Computed values

Measurements on GaV4S8 (F-43m) find a = 9.665 Å (295 K, synchrotron powder X-ray diffraction). Within GGA-PBE, GaV4S8 (F-43m) is found to have a lattice constant a of 9.698 Å.